DFT results

cubic RaAcTl2 (Fm-3m) | r²SCAN | mass density 9.32 g/cm^3 | E_coh 2.67 eV/atom | total DOS at the Fermi energy 0.92 per eV per atom
Cs3YSb2O6 (P-3m1) | r²SCAN+rVV10 | formation energy -2.19 eV/atom
tetragonal ordered Na0.25Li0.75H (P4/mmm), temperature: 600, bands: hse06, doping: 20 | Boltzmann transport at a constant relaxation time (r²SCAN's bands fitted to HSE06's, with spin-orbit coupling) | p-type Seebeck coefficient S (CRTA, p = 10²⁰ cm⁻³, T = 600 K) 351 μV K⁻¹ | hole m*_cond at p = 10²⁰ cm⁻³ and 600 K 0.77 mₑ | p-type N_v*K* at 600 K and a carrier density of 10²⁰ cm⁻³ 9.8 | p-type power factor maximised over carrier concentration at 600 K for a 10 fs scattering time 104.3 μW/(cm K²) | peak thermoelectric power factor (PF) for holes along the most favourable axis at 600 K with a constant relaxation time of 10 fs 131.1 μW/(cm K²) | peak σS² along the most favourable axis relative to σS² along the least favourable axis at equal p-type doping (600 K) 1.5
TlPbTe2Cl2 (P-1) | r²SCAN+rVV10 | energy width of the hyperbolic regime 2.09 eV | chroma C* 38 | CIE 1976 lightness (L*) 75 | CIELAB a* 6 | b* component in CIE L*a*b* color space 38 | minimum plasma energy over polarizations 0.09 eV
orthorhombic CsNbO2F2 (Amm2) | r²SCAN | mass density 4.73 g/cm^3 | E_coh 5.54 eV/atom
tetragonal TeO2 (P-42_1m) | GGA-PBEsol | formation energy -1.04 eV/atom [observed: TeO2 (P41212): formation enthalpy = -321.9 kJ/mol (selected average of published calorimetric and EMF values)]
tetragonal RbInH4 (I4_1/a) | GGA-PBEsol | V/N 17.7 Å³/atom
Tl2CdSnSe4 (I-42m) | r²SCAN+rVV10 | net magnetization 0.00 μ_B/atom
trigonal BaAlSiH (P3m1) | r²SCAN's bands fitted to HSE06's (with spin-orbit coupling) | SOC-included HSE06 gap of the input bands 1.18 eV
trigonal Y2PdTe2 (P-3m1) | r²SCAN+rVV10 | net magnetization 0.00 μ_B/atom
rhombohedral ThOs2Al (R-3m) | GGA-PBEsol | formation energy -0.29 eV/atom
hexagonal BaZnSi (P6_3/mmc) | r²SCAN | spin polarization P of the electric current (P < 0 for minority spin) 0.0 %
monoclinic Sn5S2Br6 (C2/m) | r²SCAN+rVV10 | conduction-band density of states effective mass 0.87 mₑ | electron effective mass in the lightest direction 0.25 mₑ | maximum directional electron effective mass 28.17 mₑ | energy separation to the next conduction band at the CBM 0.75 eV | density of states effective mass of holes m_dh 3.09 mₑ | effective hole mass m_h* along the direction of smallest mass 0.55 mₑ
monoclinic Hf(CN2)2 (P2/c) | r²SCAN+rVV10 | net magnetization 0.00 μ_B/atom
KNO3-III | r²SCAN | formation energy -1.06 eV/atom [observed: KNO3 (Pnma): formation enthalpy = -492.5 kJ/mol (298 K)]
NaLiRa2F6 (P4/mmm) | r²SCAN | mass density 6.83 g/cm^3 | energy relative to the most stable decomposition products 25 meV atom⁻¹ | E_coh 4.74 eV/atom